Q: What does DFT-HSE06 give for Hg1 Mo3 O16 Y4 [P2/c, #13]?
A: The calculated bandgap energy is 2.9 eV.

Q: What does DFT-HSE06 give for Ca3YGe2SbTeO14 [Pmna]?
A: The calculated bandgap energy is 4.1 eV.

Task: estimate the DFT-HSE06 result for PdO2 [P42/mnm].
Answer: calculated bandgap energy 0.5 eV

Task: estimate the G0W0 with spin-orbit coupling result for Ge1 Pt1 Zr1 [P63mc, #186].
Answer: calculated bandgap energy 0.4 eV

Q: What does DD-r2SCANH with spin-orbit coupling give for CdIr2Se4 [Fd-3m]?
A: The calculated bandgap energy is 1.4 eV.

Q: What does TASK give for C4 Mg1 Si4 [R-3m, #166]?
A: The calculated bandgap energy is 2.2 eV.

As measured, Ag1 In5 Te8 (P-42m) has a band gap of 1.11 eV (optical).
Task: estimate the DFT-HSE06 result for Ag1 In5 Te8 [P-42m, #111].
Answer: calculated bandgap energy 1.1 eV

When LiCl (rock salt, Fm-3m) is measured, the band gap is 9.4 eV (mostly low-temperature values).
Task: estimate the DFT-HSE06 result for zinc-blende LiCl.
Answer: calculated bandgap energy 7.4 eV

Q: What does DFT-HSE06 give for Fe1 Pa1 Sb1 [F-43m, #216]?
A: The calculated bandgap energy is 0.1 eV.

Q: What does HSE06+D3 give for Sb2TeSe2 [R-3m]?
A: The calculated bandgap energy is 0.4 eV.

Q: What does DFT-HSE06 give for Sc1 Si2 Te6 Tl3 [P-31c, #163]?
A: The calculated bandgap energy is 1.3 eV.

In experiments on NiP2 (monoclinic, C2/c), the band gap is 0.5 eV (polycrystal, thermal gap, extrapolated to 0 K, resistivity versus temperature).
Task: estimate the DFT-HSE06 result for cubic NiP2 [Pa-3].
Answer: calculated bandgap energy 0.0 eV

In experiments on Cu2 Se1 (phase not stated), the band gap is 1.4 eV (300 K, indirect).
Q: What does DFT-HSE06 give for Cu2 Se1 [P4212, #90]?
A: The calculated bandgap energy is 0.0 eV.

Q: What does r2SCAN+rVV10 give for Ag3 P6 Si3 Sn2 [I-43m, #217]?
A: The calculated bandgap energy is 0.3 eV.

In the lab, Ge1 Hg2 Te4 (I-4) shows a band gap of 0.4 eV (polycrystal, Goldsmid-Sharp estimate from the measured Seebeck maximum).
Q: What does r2SCAN+rVV10 give for Ge1 Hg2 Te4 [I-4, #82]?
A: The calculated bandgap energy is 0.4 eV.

Q: What does DFT-r2SCAN give for C2 Ta3 [R-3c, #167]?
A: The calculated bandgap energy is 0.0 eV.

Measurements on Ge1 O2 (rutile, P42/mnm) find a band gap of 4.6 eV.
Task: estimate the DFT-HSE06 result for Ge1 O2 [I4/m, #87].
Answer: calculated bandgap energy 5.0 eV

As measured, WTe2 (1T' monolayer, Pmn21) has a band gap of 0.06 eV (monolayer, film, ARPES).
Task: estimate the DFT-HSE06 result for 2H-WTe2.
Answer: calculated bandgap energy 1.4 eV

Q: What does DFT-r2SCAN give for ordered BaLaHg0.5Zn0.5Tl [P-4m2, #115]?
A: The calculated bandgap energy is 0.0 eV.

Q: What does DFT-HSE06 give for Cs1 Nd1 O12 Sb4 [P-31m, #162] (remark: 4f levels left out)?
A: The calculated bandgap energy is 4.8 eV.

Q: What does DFT-HSE06 give for B1 Lu1 O3 [C2/c, #15]?
A: The calculated bandgap energy is 7.4 eV.

Task: estimate the r2SCAN+rVV10 result for B1 F7 S1 [P23, #195].
Answer: calculated bandgap energy 6.1 eV

Task: estimate the DFT-r2SCAN result for Bi15 O24 Y1 [Pm, #6].
Answer: calculated bandgap energy 2.0 eV

Task: estimate the DFT-HSE06 result for ordered Ga0.75Al1.25O3 [R3, #146].
Answer: calculated bandgap energy 6.4 eV

Q: What does DD-r2SCANH with spin-orbit coupling give for K1 Se1 Tl1 [Pnma, #62]?
A: The calculated bandgap energy is 2.4 eV.

Task: estimate the DFT-HSE06 result for N1 O3 P1 Si1 [P1, #1].
Answer: calculated bandgap energy 7.0 eV

Q: What does DFT-r2SCAN give for Ag1 Mn1 O4 [I41/a, #88]?
A: The calculated bandgap energy is 0.6 eV.

Task: estimate the DFT-HSE06 result for Cu2AuVSe4 [P-3m1].
Answer: calculated bandgap energy 0.0 eV

Task: estimate the HSEsol result for As2 Au1 P1 Si2 [Cmc21, #36].
Answer: calculated bandgap energy 1.1 eV

Task: estimate the DFT-r2SCAN result for FeCoBe2 [Fm-3m] (no spin).
Answer: calculated bandgap energy 0.0 eV

Task: estimate the DFT-r2SCAN result for Cr4Al [R-3m].
Answer: calculated bandgap energy 0.6 eV

Q: What does DD-r2SCANH with spin-orbit coupling give for Mg1 O4 Si1 Zn1 [Pnma, #62]?
A: The calculated bandgap energy is 7.2 eV.